A free-standing 2D crystal of 1T-hafnium(IV) selenide (space group P3̄m1) (3 ML) was studied in PBE+D3(BJ), where its theoretical band gap equals 0.37 eV. In the lab, bulk HfSe2 (P-3m1) shows a band gap of 1.1 eV.
Within HSE06@PBE, the (110) zinc blende ZnTe surface (4.4 Å thick layer) is found to have a theoretical band gap of 3.16 eV. When bulk ZnTe (F-43m) is measured, the band gap is 2.39 eV (2 K).
A free-standing 2D crystal of Si₂AsP was studied in PBE0@PBE, where its theoretical band gap equals 3.10 eV.
Within LDA, the (112̄0) TiSnSe surface (space group P3m1) (5.0 Å thick layer) is found to have a theoretical band gap of 0.00 eV.
Within HSE06@PBE, lithium metagallate (space group P4₁2₁2) is found to have a theoretical band gap of 5.04 eV. Experiment gives LiGaO2 (orthorhombic, Pna21) a band gap of 5.6 eV.
BiSbSeTe2 (space group R3m) was studied in HSE06@PBE (remark: doubtful: the gap is so narrow that the bands may be crossed or inverted), where its theoretical band gap equals 0.04 eV.
PdNiGe (space group Pmn2₁) was studied in PBE, where its theoretical band gap equals 0.00 eV.
The (100) surface of HfZrO4 (space group Pmmn) (7.1 Å film) was studied in PBE0@PBE, where its theoretical band gap equals 6.15 eV.
the (112̄0) GaVC₂ surface (space group P6₃mc) (5.0 Å thick layer) was studied in PBEsol, where its theoretical band gap equals 0.35 eV.
Within RPBE, a slab model of the (112̄0) surface of germanium(II) telluride (thickness t ≈ 10 Å) is found to have a theoretical band gap of 0.53 eV.
A free-standing 2D crystal of BiSbSe₃ (space group R3m) (2 ML) was studied in r2SCAN+rVV10, where its theoretical band gap equals 0.55 eV.
the (110) zinc blende SiGe surface (9.8 Å slab, dangling bonds saturated with H) was studied in PBE, where its theoretical band gap equals 1.24 eV. In the lab, Si0.5Ge0.5 (alloy, amorphous) shows an optical gap of 1.43 eV (film, hydrogenated a-Si,Ge:H, about 50 at.% Ge, magnetron sputtered, Tauc plot).
Within PBE, the (010) IrPtO₄ surface (space group Cmmm) (9.7 Å thick layer) is found to have a theoretical band gap of 0.00 eV.
Within PBE, Ru₂Pt (space group Immm) is found to have a theoretical band gap of 0.00 eV.
o-silicon monophosphide was studied in HSE06@PBE, where its theoretical band gap equals 1.60 eV. Measurements on it find a band gap of 1.71 eV.
Within HSEsol, Mg₂SnSiN₄ (space group Pm) is found to have a theoretical band gap of 1.23 eV.
the (100) Sc₃AlIn₂N₆ surface (space group C2/m) (14.1 Å thick layer) was studied in LDA (remark: doubtful: the gap is so narrow that the bands may be crossed or inverted), where its theoretical band gap equals 0.11 eV.
Within PBE+D3(BJ), a sheet of InGaSeTe (space group Cm) (2 layers) is found to have a theoretical band gap of 0.90 eV.
the (110) CdIn surface (space group P4/nmm) (8.9 Å thick layer) was studied in PBE+D3, where its theoretical band gap equals 0.00 eV.
The (10-10) surface of TaMoN2 (space group P-3m1) (9.9 Å film) was studied in PBEsol, where its theoretical band gap equals 0.00 eV.
AlGa₂BN₄ (space group Amm2) was studied in PBEsol, where its theoretical band gap equals 2.47 eV.
the (100) SnSi₅ surface (space group I4̄m2) (4.0 Å slab, dangling bonds saturated with H) was studied in PBEsol, where its theoretical band gap equals 1.43 eV.
Within AM05, the (101) surface of Na4SSe (space group P4/mmm) (7.7 Å film) is found to have a theoretical band gap of 2.48 eV.
Ti₄HgPbC₂ (space group P6̄m2) was studied in PBEsol, where its theoretical band gap equals 0.00 eV.